First-principles data

With r2SCAN+U, we obtain for RbCr<sub>3</sub>O<sub>8</sub> (rubidium chromium oxide) (C2/m) an average volume per atom of 15.6 A^3/atom.
Calculations on NaVSe<sub>2</sub> (sodium vanadium selenide) (R-3m) with DFT-r2SCAN yield an average volume per atom of 20.9 A^3/atom.
With DFT-r2SCAN, we obtain for GdBi<sub>2</sub>O<sub>4</sub>I (P4/mmm) an average volume per atom of 18.8 A^3/atom. In the lab, it shows a volume of 18.45 Å³/atom (diffraction).
With r2SCAN+U, we obtain for Ca<sub>3</sub>V<sub>2</sub>O<sub>7</sub> (calcium vanadium oxide) (Cm) an average volume per atom of 11.6 A^3/atom.
Calculations on GaAlTeO<sub>6</sub> (P4<sub>2</sub>nm) with DFT-r2SCAN yield an average volume per atom of 10.0 A^3/atom.
Calculations on AgSO4·H2O (P-1) with r2SCAN+rVV10 yield an average volume per atom of 10.8 A^3/atom.
With DFT-r2SCAN, we obtain for the Ta-W compound Ta<sub>8</sub>W (I4/mmm) an average volume per atom of 17.8 A^3/atom.
With DFT-r2SCAN, we obtain for RuSiP3O11 (R-3c) an average volume per atom of 12.2 A^3/atom.
Calculations on RbCd(CO<sub>3</sub>)F (P-6m2) with DFT-r2SCAN yield an average volume per atom of 14.6 A^3/atom. As measured, RbCd(CO3)F (P-6c2) has a volume of 15.23 Å³/atom (293 K, diffraction).
With DFT-r2SCAN, we obtain for Mg<sub>2</sub>NbN<sub>3</sub> (magnesium niobium nitride) (C2/c) an average volume per atom of 12.3 A^3/atom.
Calculations on Li<sub>4</sub>Ga<sub>3</sub>Si<sub>3</sub>O<sub>12</sub>Br (P-43n) with DFT-r2SCAN yield an average volume per atom of 13.6 A^3/atom.
Calculations on the Mg-Nb-Os-Al compound MgNbOsAl (F-43m) with DFT-r2SCAN yield an average volume per atom of 15.5 A^3/atom.
Calculations on BiCu(PO<sub>4</sub>)<sub>2</sub> (P2<sub>1</sub>/m) with DFT-r2SCAN yield an average volume per atom of 12.9 A^3/atom.
With DFT-r2SCAN, we obtain for alpha-cristobalite GeO<sub>2</sub> (P4<sub>1</sub>2<sub>1</sub>2) an average volume per atom of 14.7 A^3/atom. Experiment gives GeO2 (P42/mnm) a volume of 9.22 Å³/atom (diffraction).
With DFT-r2SCAN, we obtain for MgGaAlS<sub>4</sub> (magnesium gallium aluminum sulfide) (I-4) an average volume per atom of 22.1 A^3/atom.
With DFT-r2SCAN, we obtain for Ag<sub>2</sub>PdP<sub>2</sub>O<sub>7</sub> (C2/c) an average volume per atom of 13.9 A^3/atom. As measured, it has a volume of 13.71 Å³/atom (293 K, diffraction).
With DFT-r2SCAN, we obtain for Ca3SnH2 (Cmcm) an average volume per atom of 21.9 A^3/atom. Measurements on Ca3SnH2 (Cmcm) find a volume of 21.93 Å³/atom (296 K, diffraction).
With DFT-r2SCAN, we obtain for Sr<sub>2</sub>Zr<sub>3</sub>O<sub>8</sub> (strontium zirconium oxide) (C2/m) an average volume per atom of 15.4 A^3/atom.
With r2SCAN+U, we obtain for UTi2O6 (C2/m) an average volume per atom of 12.6 A^3/atom. Experimentally, it has a volume of 12.45 Å³/atom (diffraction).
Calculations on IrAl3 (P63/mmc) with DFT-r2SCAN yield an average volume per atom of 15.3 A^3/atom.
With r2SCAN+rVV10, we obtain for PrCoSi (praseodymium cobalt silicide) (P4/nmm) an average volume per atom of 19.1 A^3/atom.
With DFT-r2SCAN, we obtain for Ba<sub>2</sub>EuSbO<sub>6</sub> (Fm-3m) an average volume per atom of 15.4 A^3/atom. In the lab, it shows a volume of 15.29 Å³/atom (diffraction).
Calculations on In<sub>3</sub>Cr<sub>2</sub>Cl<sub>9</sub> (indium chromium chloride) (P6<sub>3</sub>/mmc) with r2SCAN+U+rVV10 yield an average volume per atom of 24.8 A^3/atom.
Calculations on Na<sub>4</sub>NpO<sub>5</sub> (sodium neptunium oxide) (I4/m) with DFT-r2SCAN yield an average volume per atom of 12.9 A^3/atom. When it is measured, the volume is 13.10 Å³/atom (298 K, diffraction).